compound	symmetry	system	functional	remark	ω_max(Γ) [1/cm]	lab value
CaF2-type CoSi2	-	-4.5% biaxial strain in the (001) plane, other dimensions held	PET-OMat-S (machine-learned potential)	without LO-TO splitting	395	-
TaNbBi2O10	Pm	-	PET-MAD-S 1.6 (machine-learned potential)	without LO-TO splitting	866	-
Mg2Hg4S3Te3	P3m1	-	PET-OMat-S (machine-learned potential)	without LO-TO splitting	263	-
LaZn	Pm-3m	-	CHGNet 0.3.0 (machine-learned potential)	without LO-TO splitting	100	-
LuNbO4	P-4m2	-	DFT-PBE	without LO-TO splitting	621	-
WVN2	P3m1	-	DFT (LDA)	without LO-TO splitting	767	-
InP	-	-1% uniaxial strain along [111]	PET-MAD-S 1.6+D3(BJ) (machine-learned potential)	without LO-TO splitting	300	unstrained InP (zinc blende, F-43m): highest zone-centre phonon 302 cm⁻¹ (confocal micro-Raman)
C	Fmmm	+3% shear strain between [010] and [001]	GFN1-xTB (tight binding)	without LO-TO splitting	1501	C (Fmmm): highest zone-centre phonon 1584 cm⁻¹ (nanostructure, Raman)
HfTiO4	I-4m2	+0.75% biaxial strain in the (001) plane	DFT-PBE	without LO-TO splitting	643	-
YInSc4Al2N8	Cm	-	PET-MAD-S 1.6 (machine-learned potential)	without LO-TO splitting	675	-
Ti2ZrVSi4	Pmmm	-	PET-OMAD-S (machine-learned potential)	without LO-TO splitting	402	-
GeGaSbTe4	I-4m2	-	PET-OMat-S (machine-learned potential)	without LO-TO splitting	180	-
TlSe-type TlInS2	-	-	DFT (r2SCAN)	without LO-TO splitting	337	-
GeSSe	P3m1	-	PBE+D3	without LO-TO splitting	349	-
Ga5P4As	Cm	-	PET-OMAD-S (machine-learned potential)	without LO-TO splitting	370	-
Mg2SSe	P-4m2	-	DFT-PBEsol	without LO-TO splitting	326	-